Computed values

[r²SCAN] orthorhombic BaAuGe2 in Cmcm, (001) surface plane, 6.7-Å-thick slab: vacuum work function = 3.42 eV
[r²SCAN] tetragonal Ba4Sr5Ir in I4/mmm: density of states N(E) averaged over approximately EF ± 0.4 eV = 1.075 states/eV per atom
[r²SCAN] trigonal Ba3CaIr2O9 in P-3m1, point defect N(i)^{×}, 30-atom supercell, elemental reference states: formation energy = 2.88 eV
[HSE06] rhombohedral Ba3Y4O9 in R3, point defect Pb(Y) (site 2 of 4), 1 in every 8 substituted: computed largest spacing between adjacent energy levels near the Fermi level = 2.256 eV, computed energy of the lowest unoccupied state relative to the highest occupied state = 0.789 eV, largest on-site spin moment = 0.146 Bohr magnetons [lab value: undoped Ba3Y4O9 (R3): band gap 5.59 eV (powder, diffuse reflectance)]
[HSEsol] stishovite (silicon(IV) oxide), (110) surface plane, 8.9-Å-thick slab: computed smallest valence-to-conduction band gap at the same k-point = 5.569 eV [lab value: bulk SiO2 (P42/mnm): optical gap 8.75 eV (single crystal, 290 K, optical absorption threshold)]
[HSEsol] orthorhombic La2TiZnBiAsO2 in I2_12_12_1: density of states N(E) averaged over approximately EF ± 0.4 eV = 0.383 states/eV per atom
[PBEsol] Ga2AlB2As5 in R3m, Cd substituting for Ga (site 2 of 2), 1 in 6: substitution energy = 1.26 eV
[PBEsol+DMFT] tetragonal CoPt9Sn2 in P4/mmm (remark: not the ground state): maximum long-time d-shell magnetic moment in the paramagnetic phase = 1.815 Bohr magnetons, maximum equal-time d-shell moment = 1.953 Bohr magnetons